Simulation summary

[PET-MAD-S 1.6 (machine-learned potential)] LiAt (space group F-43m): volume = 37.0 Å³ per atom
[rigid-ion Morse (force field)] anatase TiO2 (space group I41/amd): volume = 11.4 Å³ per atom; vs measured: volume 11.36 Å³/atom (diffraction)
[PET-OMat-S (machine-learned potential)] L12 TiNi3: volume = 11.7 Å³ per atom; vs measured: TiNi3 (P63/mmc): volume 11.67 Å³/atom (diffraction)
[SCAN+rVV10] TiPdZn2 (space group F-43m): volume = 14.1 Å³ per atom
[r2SCAN+D3(BJ)] V2PtS4Se2 (space group P3m1): volume = 18.9 Å³ per atom
[r2SCAN+rVV10] Sr5CaGe2O2 (space group I4/mmm): volume = 24.5 Å³ per atom
[vdW-DF-cx] LiAgSc2Se3Te (space group P1): volume = 28.2 Å³ per atom
[GGA-PBEsol] InGa3As4 (space group I-42m), at 1.5 GPa: volume = 23.4 Å³ per atom
[MS0] Sr2SnSe3 (space group P-3m1): volume = 30.2 Å³ per atom
[TM] CuZn2Al (space group I-4m2): volume = 13.4 Å³ per atom
[rev-vdW-DF2] LaPtGa3 (space group I4mm): volume = 20.4 Å³ per atom
[PET-OMAD-S (machine-learned potential)] RhBiS (space group P213): volume = 19.0 Å³ per atom
[DFT-LDA] GaB2NP2 (space group P3m1): volume = 11.6 Å³ per atom
[r²SCAN] PdPtF6 (space group R-3): volume = 13.2 Å³ per atom; vs measured: volume 13.11 Å³/atom (diffraction)
[HISS] SbGa3N3As (space group Cm): volume = 14.8 Å³ per atom
[MACE-MPA-0 (machine-learned potential)] Mg2Cd3S2Te3 (space group Imm2): volume = 31.4 Å³ per atom
[rigid-ion Morse (force field)] MgZn7O8 (space group P3m1): volume = 11.7 Å³ per atom
[r²SCAN] Ni2Ga2Sn (space group P-3m1): volume = 15.2 Å³ per atom
[HISS] HfTiSi (space group P4/nmm), +0.8% uniaxial deformation along [110]: volume = 17.1 Å³ per atom
[r²SCAN] Bi4O7 (space group P-1): volume = 15.6 Å³ per atom; vs measured: volume 15.47 Å³/atom (diffraction)
[PET-MAD-S 1.6 (machine-learned potential)] LaCuSn (space group P63mc) (remark: doubtful: it relaxed to a cell whose proportions differ from the given one's by over 8%): volume = 25.1 Å³ per atom
[HSE03] Sn3Si2Ge4C3 (space group Cm): volume = 18.7 Å³ per atom
[r²SCAN] Au2PdCuIn2 (space group C2): volume = 17.8 Å³ per atom
[HSE] MoZr3Nb2N6 (space group P-6m2): volume = 11.0 Å³ per atom